Computed values

| Compound | Symmetry | Functional | Mean atomic volume [Å^3/atom] | experiment |
|---|---|---|---|---|
| CsPd9Te4 | I4/mcm | DFT-r2SCAN | 20 | - |
| Ge2SeS | Pmn21 | r²SCAN+rVV10 | 22 | - |
| MoIr₅Pt₃ | R3̄m | DFT-PBEsol | 14 | - |
| Na₂S·5H₂O | Cmcm | DFT-r2SCAN | 10 | volume = 9.79 Å³/atom (diffraction) |
| Ru₃OsSi₄ | Im3̄m | DFT-r2SCAN | 12 | - |
| KVF6 | R-3 | DFT-r2SCAN | 14 | - |
| CdZn₂BeTe₄ | P4̄2m | r²SCAN+rVV10 | 28 | - |
| Pa₂Ni₉P | Immm | DFT-r2SCAN | 13 | - |